Benchmark for AgPO3 (P21/c)

### Volume
| source | value | notes |
|---|---|---|
| r²SCAN | 13.15 Å³/atom | calculated |
| r²SCAN+rVV10 | 12.85 Å³/atom | calculated |
| expt. | 13.24 Å³/atom | 293 K, diffraction |